First-principles data

γ-copper(I) iodide (space group F$\bar{4}$3m) | LDA (remark: doubtful) | mean electronic relative permittivity: 6.814 [experimental value: electronic permittivity 5.5 (optical dielectric constant)]
sphalerite (zinc sulfide), 2 GPa | GGA-PBE | mean electronic relative permittivity: 5.904 [experimental value: ZnS (zincblende, F-43m) at ambient pressure: electronic permittivity 5.35]
zinc-blende gallium nitride | r²SCAN | mean electronic relative permittivity: 5.498 [experimental value: electronic permittivity 5.35 (zinc blende, single crystal, 300 K)]
rutile germanium dioxide (space group P4$_{2}$/mnm) | GGA-PBE (remark: doubtful) | mean electronic relative permittivity: 4.606 | long-wavelength refractive index (mean over directions): 2.146 [experimental value: electronic permittivity 4.4 (along c), refractive index 2.05 (tetragonal, rutile)]
marcasite-type OsP2 (space group Pnnm), +0.8% uniaxial strain along [010] | GGA-PBE (remark: doubtful) | mean electronic relative permittivity: 18.18 | long-wavelength refractive index (mean over directions): 4.264
Al$_{3}$As$_{2}$Sb (space group Imm2), uniaxial strain ε = +2.4% along [100] | GGA-PBEsol (remark: doubtful) | mean electronic relative permittivity: 10.73
2H-tungsten diselenide (space group P6$_{3}$/mmc), (0001) biaxial strain, ε$_{∥}$ = +3%, ε$_{⊥}$ = 0 | PBE+D3(BJ) (remark: doubtful) | mean electronic relative permittivity: 13.19
RbTlO (space group P4/nmm) | GGA-PBEsol (remark: doubtful) | mean electronic relative permittivity: 4.901 | long-wavelength refractive index (mean over directions): 2.214
GaAlP2 (space group P-4m2), -1.6% biaxial strain in the (100) plane | GGA-PBEsol (remark: doubtful) | mean electronic relative permittivity: 9.418 | long-wavelength refractive index (mean over directions): 3.069
cubic BAs (space group F-43m), +1% biaxial strain in the (001) plane | PBE+D3 | mean electronic relative permittivity: 9.929
ScInN$_{2}$ (space group R$\bar{3}$m) | GGA-PBEsol | mean electronic relative permittivity: 9.351
tetragonal barium titanate | LDA | mean electronic relative permittivity: 6.290 | long-wavelength refractive index (mean over directions): 2.508 | birefringence (extraordinary less ordinary index): -0.135 [experimental value: electronic permittivity 5.76 (square of refractive index), refractive index 2.4 (perovskite), size of the birefringence 0.055 (tetragonal, single crystal, at 589 nm, 298 K, optically negative, nc < na)]
Cd$_{3}$BeS$_{2}$Se$_{2}$ (space group Cmm2) | GGA-PBEsol (remark: doubtful) | mean electronic relative permittivity: 6.789 | long-wavelength refractive index (mean over directions): 2.606
B3 magnesium telluride | GGA-PBEsol | mean electronic relative permittivity: 5.583
lead bromide (space group P4$_{2}$/mnm), biaxial ε$_{∥}$ = -0.5%, (001) plane | GGA-PBEsol | mean electronic relative permittivity: 5.208 | long-wavelength refractive index (mean over directions): 2.282 [experimental value: unstrained PbBr2 (Pnma): refractive index 2.53 (white light)]
β-silver iodide | GGA-PBEsol (remark: doubtful) | mean electronic relative permittivity: 5.457 | long-wavelength refractive index (mean over directions): 2.336 [experimental value: electronic permittivity 4.2 (β (wurtzite)), refractive index 2.22 (wurtzite)]
KSrCO$_{3}$F (space group P$\bar{6}$m2) | PBEsol+D3(BJ) | mean electronic relative permittivity: 2.329 | long-wavelength refractive index (mean over directions): 1.526 | birefringence (extraordinary less ordinary index): -0.120 [experimental value: size of the birefringence 0.1117 (at 532 nm, refractive indices measured at five wavelengths)]
hafnium titanate (space group Pmc2$_{1}$), biaxial ε$_{∥}$ = +0.75%, (100) plane | r²SCAN+D3(BJ)-ATM | mean electronic relative permittivity: 3.428 | long-wavelength refractive index (mean over directions): 1.852 [experimental value: HfTiO4 (orthorhombic, Pbcn): refractive index 2.08 (film, at 550 nm, as deposited, XPS Hf:Ti 0.48:0.52)]
Zr$_{3}$Si$_{5}$C$_{8}$ (space group P3m1), uniaxial strain ε = +2% along [0001] | GGA-PBE (remark: doubtful) | mean electronic relative permittivity: 13.49 | long-wavelength refractive index (mean over directions): 3.672
Hf$_{3}$ZrO$_{8}$ (space group P$\bar{4}$2m), biaxial ε$_{∥}$ = +2%, (001) plane | GGA-PBEsol | mean electronic relative permittivity: 5.280 | long-wavelength refractive index (mean over directions): 2.298 | birefringence (extraordinary less ordinary index): -0.154
corundum-type indium oxide | GGA-PBEsol (remark: doubtful) | mean electronic relative permittivity: 5.103 | long-wavelength refractive index (mean over directions): 2.259 [experimental value: In2O3 (Ia-3): electronic permittivity 4.5, refractive index 1.95 (at 1250 nm)]
WMoTe$_{4}$ (space group Cm), 3 GPa | PBE+D3(BJ) (remark: doubtful) | mean electronic relative permittivity: 19.01 | long-wavelength refractive index (mean over directions): 4.361
MgCd$_{2}$Se$_{3}$ (space group I$\bar{4}$m2) | GGA-PBE (remark: doubtful) | mean electronic relative permittivity: 6.540
vacancy-ordered double perovskite cesium tellurium chloride, 3 GPa | LDA | mean electronic relative permittivity: 4.093